Calculated properties

* Sn2(AsO4)(PO4)(OH)2·2H2O (space group P1): G₀W₀@r2SCAN, before the exciton calculated band gap by G0W0, before the exciton 6.55 eV
* CdGaAlSiP4 (space group I-4): r²SCAN formation energy -0.4 eV/atom
* PbSbTeSeI (space group No. 166): r2SCAN+rVV10 shear modulus 15 GPa, Young's modulus 37 GPa
* copper metavanadate (CuV2O6) (space group No. 14): r²SCAN mean linear thermal expansion at 300 K in the full quasi-harmonic approximation by r2SCAN 6.8 10⁻⁶/K, share of the positive part of the expansion at 300 K that modes with a negative Grüneisen parameter cancel, by r2SCAN 38 %
* LaRuSi2 (space group Cmcm), compare: structure: RPBE against the same structure relaxed again energy in RPBE above the lower structure in its try's report 9 meV per atom
* CsRh2In2 (space group No. 129): r2SCAN+rVV10 shear modulus 17 GPa, Young's modulus 40 GPa
* TiSnO3(0001) surface (space group No. 148): r²SCAN surface energy 0.0 J/m2
* Li3Al3SbAsTe2Br2 (space group No. 25): r²SCAN electronic permittivity by r2SCAN 5.39
* Zr3Al (space group P63/mmc): r²SCAN density 5.92 g/cm³, energy above competing phases 9 meV/atom, cohesive energy 5.47 eV/atom, states at Fermi level 0.60 per eV per atom [experiment: Zr3Al (Pm-3m): density = 5.971 g/cm³ (X-ray density)]
* PbSeO4 (space group C2/c): r2SCAN+rVV10 volume 14 Å³/atom [experiment: PbSeO4 (Pnma): volume = 14.37 Å³/atom (diffraction)]
* Pd2(SeO3)(TeO3) (space group Pm), (101) surface: r2SCAN+rVV10 (remark: may be polar) surface energy 0.8 J/m2
* Y5Th2Ir6 (space group No. 139): r²SCAN formation energy -0.8 eV/atom
* Zr2Al4C5(0001) surface (space group No. 166): r²SCAN work function 4.3 eV
* HfVTe4 (space group No. 10): r2SCAN+rVV10 volume 28 Å³/atom
* TiRuTe(331) surface (space group No. 216): r²SCAN (remark: may be polar) surface energy 1.6 J/m2
* InGa3Se5 (space group No. 1): r²SCAN bulk modulus 21 GPa
* copper(II) nitrate (Cu(NO3)2) (space group No. 88): r2SCAN+U density 2.04 g/cm³, energy above competing phases 30 meV/atom
* HoBeGe (space group No. 194): r²SCAN mean energy of a set of vacancies 2.46 eV
* PdPtS2 (space group No. 84): HSE06 with spin-orbit coupling excess of the least direct gap over the band gap by HSE06 with spin-orbit coupling 0.00 eV, narrowing of HSE06's band gap by spin-orbit coupling 0.07 eV
* BaCu2GeSe2S2 (space group No. 152): DD-r2SCANH with spin-orbit coupling calculated band gap 2.0 eV
* MgZrAs2 (space group P63mc), compare: mixture: PBEsol volume in PBEsol 20.33 Å³ per atom, formation energy in PBEsol -0.850 eV per atom
* ZrNiPd2 (space group No. 194): r²SCAN formation energy -0.7 eV/atom
* Ba7LaCoFe3S16 (space group No. 6): r2SCAN+rVV10 largest atomic moment 3.30 μB, magnetisation 0.05 T, size of the spin polarisation at Fermi level 36 %, lead of parallel spins over the best other order -36 meV per magnetic atom
* CuMg23Cd7InO32 (space group No. 8): r2SCANh calculated band gap with spin-orbit coupling 1.02 eV, density 4.17 g/cm³, energy above competing phases 128 meV/atom
* KNaBaCu4O8 (space group No. 42): r2SCAN+U bulk modulus 65 GPa
* CaIr2As2 (space group P3221): r²SCAN formation energy -0.7 eV/atom
* AcRhSi3 (space group No. 12): r²SCAN bulk modulus 112 GPa
* KCo4Ga6 (space group No. 123), spin-unpolarized: r²SCAN volume 16 Å³/atom
* Be4P2BrCl (space group No. 121): r2SCAN+rVV10 density 2.67 g/cm³, cohesive energy 3.78 eV/atom
* Mg4Po3Se (space group I-42m): r²SCAN density 4.93 g/cm³, energy above competing phases 18 meV/atom, cohesive energy 2.92 eV/atom
* TiTaVO7 (space group P213): HSE06 calculated least direct gap 4.17 eV
* DySCl(001) surface (space group No. 59): r2SCAN+rVV10 (remark: 4f levels left out) ionization potential 7.1 eV